Within PBE+U, Cd₂FeNiO₅ (Ima2) is found to have a lattice parameter a of 14.77 angstrom, a b of 5.537 angstrom and a unit-cell edge length c of 5.442 angstrom. Within PBEsol, HgZrCO (P3m1) is found to have a lattice parameter a of 3.634 angstrom, a unit-cell edge length c of 5.960 angstrom, a ρ_calc of 7.792 g cm⁻³ and a mean distance to the closest neighbouring atom of 2.036 angstrom. SnPbGe₂ (Pmm2) ([001] axis strained uniaxially by +0.8%) was studied in PBE, where its lattice parameter a equals 4.327 angstrom, its b equals 4.485 angstrom, its unit-cell edge length c equals 6.514 angstrom, its ρ_calc equals 6.190 g cm⁻³, its mean distance to the closest neighbouring atom equals 2.659 angstrom and its minimum first-shell coordination distance d_min of Sn equals 2.712 angstrom. Within rev-vdW-DF2, h-boron nitride ([112̄0] axis strained uniaxially by -0.8%) is found to have a lattice parameter a of 2.508 angstrom, a unit-cell edge length c of 6.544 angstrom, a ρ_calc of 2.323 g cm⁻³, a mean distance to the closest neighbouring atom of 1.443 angstrom, a minimum first-shell coordination distance d_min of B of 1.443 angstrom and a distance from boron to the furthest atom in its first coordination sphere of 1.449 angstrom. In the lab, unstrained BN (P63/mmc) shows a = 2.504, c = 6.66 Å. In the lab, unstrained BN (hexagonal, P63/mmc) shows a density of 2.3 g/cm³. YbSi (Cmcm) ([100] axis strained uniaxially by +1.6%) was studied in r2SCAN, where its lattice parameter a equals 4.565 angstrom, its b equals 10.48 angstrom, its unit-cell edge length c equals 3.858 angstrom, its ρ_calc equals 7.235 g cm⁻³, its mean distance to the closest neighbouring atom equals 2.746 angstrom and its minimum first-shell coordination distance d_min of Si equals 2.422 angstrom. When YbSi (Cmcm) is measured, a = 4.19, c = 3.77 Å (on the paper's own axes). When unstrained YbSi (Cmcm) is measured, the density is 8.169 g/cm³ (X-ray). Within PBEsol, Zr2Ag (I4/mmm) (at 6 GPa) is found to have a lattice parameter a of 3.123 angstrom, a unit-cell edge length c of 12.02 angstrom, a ρ_calc of 8.220 g cm⁻³, a mean distance to the closest neighbouring atom of 2.945 angstrom, a minimum first-shell coordination distance d_min of Zr of 2.945 angstrom and a distance from zirconium to the furthest atom in its first coordination sphere of 3.123 angstrom. In the lab, Zr2Ag (C11b, I4/mmm) at ambient pressure shows a = 3.253 Å. SnGeO4 (Cmmm) (at 7.5 GPa) was studied in PBEsol, where its lattice parameter a equals 6.378 angstrom, its b equals 6.471 angstrom, its unit-cell edge length c equals 3.034 angstrom, its ρ_calc equals 6.773 g cm⁻³, its mean distance to the closest neighbouring atom equals 1.911 angstrom and its minimum first-shell coordination distance d_min of Ge equals 1.864 angstrom. Within r2SCAN, Ga5AlN6 (R3) (-1% uniaxial strain along [0001]) is found to have a lattice parameter a of 5.508 angstrom, a unit-cell edge length c of 15.33 angstrom, a ρ_calc of 5.685 g cm⁻³, a mean distance to the closest neighbouring atom of 1.919 angstrom, a minimum first-shell coordination distance d_min of Ga of 1.939 angstrom and a distance from gallium to the furthest atom in its first coordination sphere of 1.955 angstrom. ordered Hf₀.₇₅Zr₀.₂₅N (C2/m) ([001] axis strained uniaxially by -1%) was studied in PBEsol, where its lattice parameter a equals 10.60 angstrom, its b equals 3.192 angstrom, its unit-cell edge length c equals 5.466 angstrom, its ρ_calc equals 12.44 g cm⁻³, its mean distance to the closest neighbouring atom equals 2.234 angstrom and its minimum first-shell coordination distance d_min of Hf equals 2.225 angstrom. Within r2SCAN, ordered Si₀.₅Ge₀.₂₅Sn₀.₂₅ (P3m1) (under biaxial strain of -4.5% in the (0001) plane) is found to have a lattice parameter a of 3.849 angstrom, a unit-cell edge length c of 14.02 angstrom, a ρ_calc of 4.570 g cm⁻³, a mean distance to the closest neighbouring atom of 2.418 angstrom, a minimum first-shell coordination distance d_min of Sn of 2.575 angstrom and a distance from tin to the furthest atom in its first coordination sphere of 2.735 angstrom. Within PBEsol, Sc₃InAl₂N₆ (P3m1) (P = 4 GPa) is found to have a lattice parameter a of 3.073 angstrom, a unit-cell edge length c of 15.06 angstrom, a ρ_calc of 5.226 g cm⁻³, a mean distance to the closest neighbouring atom of 2.154 angstrom, a minimum first-shell coordination distance d_min of Sc of 2.176 angstrom and a distance from scandium to the furthest atom in its first coordination sphere of 2.201 angstrom. HgZn2PBi (P4mm) was studied in PBE+D3(BJ) (remark: doubtful), where its lattice parameter a equals 3.791 angstrom. In (indium) (Im3̄m) (body-centred cubic before optimization) was studied in PBE, where its lattice parameter a equals 3.795 angstrom, its ρ_calc equals 6.978 g cm⁻³, its mean distance to the closest neighbouring atom equals 3.286 angstrom and its minimum distance from In to any other atom equals 3.286 angstrom. As measured, In (I4/mmm) has a density of 7.28 g/cm³ (298 K, from structural data). Ag2Cu3NiSn2 (R3m) (at 4.5 GPa) was studied in PBE, where its lattice parameter a equals 4.418 angstrom, its unit-cell edge length c equals 21.95 angstrom, its ρ_calc equals 9.432 g cm⁻³, its mean distance to the closest neighbouring atom equals 2.623 angstrom, its minimum first-shell coordination distance d_min of Sn equals 2.668 angstrom and its distance from tin to the furthest atom in its first coordination sphere equals 3.045 angstrom. Ga₆AlN₃As₄ (R3m) (under biaxial strain of +1% in the (0001) plane) was studied in PBEsol, where its lattice parameter a equals 3.694 angstrom, its unit-cell edge length c equals 63.30 angstrom, its ρ_calc equals 5.241 g cm⁻³, its mean distance to the closest neighbouring atom equals 2.163 angstrom, its minimum first-shell coordination distance d_min of N equals 1.926 angstrom and its distance from nitrogen to the furthest atom in its first coordination sphere equals 2.199 angstrom. Within PBE+U, Gd₂PtB₁₀ (Pbam) is found to have a lattice parameter a of 5.711 angstrom, a b of 11.41 angstrom and a unit-cell edge length c of 4.189 angstrom. BaMnAs (P2₁2₁2₁) was studied in PBE, where its lattice parameter a equals 6.195 angstrom, its b equals 6.830 angstrom and its unit-cell edge length c equals 7.513 angstrom. Within PBE, TiSi (titanium monosilicide) (Cmmm) (under biaxial strain of +1% in the (001) plane) is found to have a lattice parameter a of 3.691 angstrom, a b of 4.228 angstrom, a unit-cell edge length c of 3.781 angstrom, a ρ_calc of 4.274 g cm⁻³, a mean distance to the closest neighbouring atom of 2.642 angstrom and a minimum first-shell coordination distance d_min of Ti of 2.642 angstrom. When unstrained TiSi (orthorhombic, Pnma) is measured, the density is 4.34 g/cm³ (printed as specific gravity). A sheet of HfTaSe4 (-1% uniaxial strain in its plane, at right angles to a shortest lattice vector) was studied in PBE, where its lattice parameter a equals 3.624 angstrom, its b equals 6.228 angstrom, its mean distance to the closest neighbouring atom equals 2.627 angstrom, its thickness between the outermost atoms equals 3.269 angstrom, its minimum first-shell coordination distance d_min of Ta equals 2.613 angstrom and its distance from tantalum to the furthest atom in its first coordination sphere equals 2.628 angstrom. Within r2SCAN, InGa₅As₅Sb (P3m1) (under biaxial strain of +2.4% in the (0001) plane) is found to have a lattice parameter a of 4.200 angstrom, a unit-cell edge length c of 20.19 angstrom, a ρ_calc of 5.166 g cm⁻³, a mean distance to the closest neighbouring atom of 2.505 angstrom, a minimum first-shell coordination distance d_min of In of 2.608 angstrom and a distance from indium to the furthest atom in its first coordination sphere of 2.653 angstrom. Within PBE, Ni₃Tl₂Ga (P6₃/mmc) is found to have a lattice parameter a of 5.294 angstrom and a unit-cell edge length c of 7.761 angstrom. ordered Hf₀.₁₂₅Ti₀.₈₇₅Si (Fmmm) (under biaxial strain of +3% in the (100) plane) was studied in r2SCAN, where its lattice parameter a equals 7.166 angstrom, its b equals 8.776 angstrom, its unit-cell edge length c equals 15.59 angstrom, its ρ_calc equals 5.000 g cm⁻³, its mean distance to the closest neighbouring atom equals 2.630 angstrom and its minimum first-shell coordination distance d_min of Ti equals 2.594 angstrom. Within PBE, Co3TlN (Pm-3m) (no spin) is found to have a lattice parameter a of 3.861 angstrom, a ρ_calc of 11.40 g cm⁻³ and a mean distance to the closest neighbouring atom of 2.090 angstrom. Within PBE+U, Sr₂CaMn₂O₇ (Cmcm) is found to have a lattice parameter a of 20.08 angstrom, a b of 5.430 angstrom and a unit-cell edge length c of 5.392 angstrom. Within r2SCAN, Ba₂YCu₃O₈ (P4/mmm) (under biaxial strain of -1% in the (001) plane) is found to have a lattice parameter a of 3.842 angstrom, a unit-cell edge length c of 11.51 angstrom, a ρ_calc of 6.670 g cm⁻³, a mean distance to the closest neighbouring atom of 2.088 angstrom, a minimum first-shell coordination distance d_min of O of 1.921 angstrom and a distance from oxygen to the furthest atom in its first coordination sphere of 2.023 angstrom. MnAs₂F₁₂ (I4̄2d) was studied in PBE+U, where its lattice parameter a equals 7.666 angstrom and its unit-cell edge length c equals 15.64 angstrom. Experimentally, it has a = 7.508, c = 15.444 Å (293 K). Cu₂AlGaO₄ (Imm2) (under biaxial strain of -1% in the (001) plane) was studied in r2SCAN, where its lattice parameter a equals 2.877 angstrom, its b equals 22.55 angstrom, its unit-cell edge length c equals 5.083 angstrom, its ρ_calc equals 5.798 g cm⁻³, its mean distance to the closest neighbouring atom equals 1.866 angstrom and its minimum first-shell coordination distance d_min of Cu equals 1.840 angstrom. In4Al2N5P (Cm) (+2.4% biaxial strain in the (001) plane) was studied in PBEsol, where its lattice parameter a equals 18.75 angstrom, its b equals 3.493 angstrom, its unit-cell edge length c equals 5.681 angstrom, its ρ_calc equals 5.487 g cm⁻³, its mean distance to the closest neighbouring atom equals 2.090 angstrom and its minimum first-shell coordination distance d_min of In equals 2.129 angstrom. GeBi2Te4 (R3m) was studied in rVV10, where its lattice parameter a equals 4.423 angstrom, its unit-cell edge length c equals 42.33 angstrom, its ρ_calc equals 6.955 g cm⁻³ and its mean distance to the closest neighbouring atom equals 3.075 angstrom. In the lab, GeBi2Te4 (trigonal, R-3m) shows a density of 7.512 g/cm³ (X-ray density). Y₄AgNiO₈ (Cmmm) was studied in PBE+U, where its lattice parameter a equals 5.517 angstrom, its b equals 12.06 angstrom and its unit-cell edge length c equals 5.545 angstrom. Within PBE, CaCu3Ti4O12 (Im-3) is found to have a lattice parameter a of 7.460 angstrom, a ρ_calc of 4.912 g cm⁻³, a mean distance to the closest neighbouring atom of 2.013 angstrom, a minimum first-shell coordination distance d_min of Ca of 2.617 angstrom and a distance from calcium to the furthest atom in its first coordination sphere of 2.617 angstrom. Experiment gives it a = 7.384 Å (perovskite). Within PBE, TaNbAsP (Imm2) (under biaxial strain of +1% in the (001) plane) is found to have a lattice parameter a of 3.425 angstrom, a b of 3.449 angstrom, a unit-cell edge length c of 11.50 angstrom, a ρ_calc of 9.281 g cm⁻³, a mean distance to the closest neighbouring atom of 2.574 angstrom and a minimum first-shell coordination distance d_min of As of 2.629 angstrom.